Computed values

When Sr2BiTaO6 (P4/mmm) is calculated with DFT-PBE, the cell volume per atom is 15.7 Å³/atom.

We ran DFT-PBEsol on MgLu2S4 (Fd-3m) (started as Fd-3m) and found that its cell volume per atom is 22.9 Å³/atom. In the lab, it shows a volume of 23.44 Å³/atom (diffraction).

When Mn5B2Si (I4/mcm) is calculated with DFT-r2SCAN, the cell volume per atom is 10.1 Å³/atom.

We ran DFT (LDA) on Al2Ti (#139) and found that its cell volume per atom is 15.3 Å³/atom. In experiments on Al2Ti (Cmmm), the volume is 16.09 Å³/atom (diffraction).

We ran PET-OMAD-S+D3(BJ) (machine-learned potential) on AlGaNP (#156) (under biaxial strain of -2% in the (0001) plane) and found that its cell volume per atom is 14.2 Å³/atom.

When PbSc3C (#221) (under biaxial strain of -1.5% in the (001) plane) is calculated with DFT-PBE, the cell volume per atom is 18.5 Å³/atom.

We ran DFT-r2SCAN on MgTe (Fm-3m) and found that its cell volume per atom is 26.3 Å³/atom. Measurements on MgTe (P63mc) find a volume of 33.00 Å³/atom (diffraction).

We ran DFT-PBEsol on β-trimagnesium diarsenide (#164) and found that its cell volume per atom is 21.0 Å³/atom. As measured, Mg3As2 (Pn-3m) has a volume of 22.70 Å³/atom (diffraction).

When BaCaSn2O6 (P4/mmm) is calculated with DFT-PBEsol, the cell volume per atom is 13.6 Å³/atom.

When TaNbCo4 (F-43m) (-1.6% uniaxial strain along [001]) is calculated with DFT-PBE, the cell volume per atom is 12.6 Å³/atom.

When magnesite (MgCO3) (R-3c) (+2.4% uniaxial strain along [11-20]) is calculated with DFT-PBE, the cell volume per atom is 9.7 Å³/atom. Measurements on unstrained MgCO3 (R-3c) find a volume of 9.30 Å³/atom (diffraction).

We ran MACE-MPA-0 (machine-learned potential) on hcp Pd (P63/mmc) and found that its cell volume per atom is 15.6 Å³/atom. As measured, Pd (Fm-3m) has a volume of 14.75 Å³/atom (diffraction).

When Cu4SbAs (#99) (-1% strain applied along the [100] axis) is calculated with DFT-PBEsol, the cell volume per atom is 14.8 Å³/atom.

When Ag2Ni3Sn2 (Cm) (-4.5% biaxial strain in the (010) plane) is calculated with DFT-PBEsol, the cell volume per atom is 15.6 Å³/atom.

When AlScCu2O4 (#164) is calculated with DFT-PBEsol, the cell volume per atom is 11.3 Å³/atom.

When MoSnS4 (P-4m2) is calculated with DFT-PBEsol, the cell volume per atom is 18.7 Å³/atom.